Computed values

Mn3Si (space group Pm-3m)
functional: r²SCAN
largest atomic moment: 3.36 μB
magnetisation: 0.37 T
size of the spin polarisation at Fermi level: 4 %
lead of parallel spins over the best other order: -119 meV per magnetic atom
experiment: Mn3Si (Fm-3m): ordered moment = 0.19 μB (single crystal, for Mn, single-crystal neutron diffraction)

BaCaMgWN₄ (space group P2₁/c)
functional: r²SCAN
volume: 15.5 Å³/atom

BP (space group P6₃mc)
functional: DD-r²SCANH
calculated band gap: 2.10 eV
experiment: BP (F-43m): band gap = 2.0 eV (298 K)

GeSbTe3 (space group R-3), temperature: 300
functional: r²SCAN+rVV10
lattice thermal conductivity in its best direction at 300 K by the Boltzmann equation in r2SCAN: 2.25 W/(m K)
mean lattice thermal conductivity with one isotope of each element at 300 K by the Boltzmann equation in r2SCAN: 1.76 W/(m K)
share of the heat-carrying phonons' scattering that is by four-phonon collisions at 300 K by the Boltzmann equation in r2SCAN: 7.6 %
free path beyond which half of the heat is carried at 300 K by the Boltzmann equation in r2SCAN: 32.2 nm
lattice thermal conductivity along a at 300 K by the Boltzmann equation in r2SCAN: 2.25 W/(m K)
lattice thermal conductivity along b at 300 K by the Boltzmann equation in r2SCAN: 2.25 W/(m K)

Mg₅Ga₆O₁₄ (space group P1̄)
functional: HSEsol
calculated least direct gap: 4.83 eV
density: 5.20 g/cm³
energy above competing phases: 36 meV/atom

Cs₂CaP₂O₆(011̄2) slab (space group R3̄m)
functional: r²SCAN+rVV10
ionization energy: 4.52 eV

Sc₄Mo₃ (space group R3̄)
functional: revTPSS
net magnetic moment: 0.00 μB/atom

NbZn₂Ga (space group Cmcm)
functional: r²SCAN
calculated band gap: 0.00 eV